First-principles data

* HgCd4SeTe4 in R3m, +0.75% biaxial strain in the (0001) plane: Stillinger-Weber (force field) average volume per atom 32.9 Å^3/atom
* hexagonal WTaTiC₃ in P6̄: HSE06 average volume per atom 10.8 Å^3/atom
* GeSe2O6 in P21/c, -1% biaxial strain in the (100) plane: PBEsol average volume per atom 13.8 Å^3/atom
* rhombohedral Ga₃PO₇ in R3m: r²SCAN average volume per atom 11.0 Å^3/atom; vs expt.: volume 10.98 Å³/atom (293 K, diffraction)
* TiNi4 in I4/m: MACE-MPA-0 (machine-learned potential) average volume per atom 11.7 Å^3/atom
* tetragonal PbF₄ (lead tetrafluoride) in I4/mmm: rev-vdW-DF2 average volume per atom 15.0 Å^3/atom; vs expt.: volume 14.48 Å³/atom (diffraction)
* tetragonal TiTa₂NbC₄ in P4/mmm: PBEsol average volume per atom 10.7 Å^3/atom
* rhombohedral Pb₅SeTe₄ in R3m: r²SCAN average volume per atom 44.2 Å^3/atom
* Ag2CdPbS4 in I-42m: PBEsol average volume per atom 24.5 Å^3/atom
* SrAlSiP3 in P21: r²SCAN average volume per atom 23.4 Å^3/atom
* MgLaScIn in F-43m: AM05 average volume per atom 25.8 Å^3/atom
* spinel ZnSc₂O₄: rigid-ion Morse (force field) average volume per atom 11.8 Å^3/atom
* beta1-trinickel silicide, uniaxial [110] strain of +1%: PBEsol average volume per atom 10.4 Å^3/atom
* trigonal BaLuO₆I in P312, (0001) plane strained biaxially by +2%: MACE-MPA-0 (machine-learned potential) average volume per atom 17.6 Å^3/atom
* SnSi4Ge2C in Pm, +2% biaxial strain in the (001) plane: r²SCAN average volume per atom 20.1 Å^3/atom
* cubic BaRuIn₃ in Pm3̄m: HSE06 average volume per atom 27.7 Å^3/atom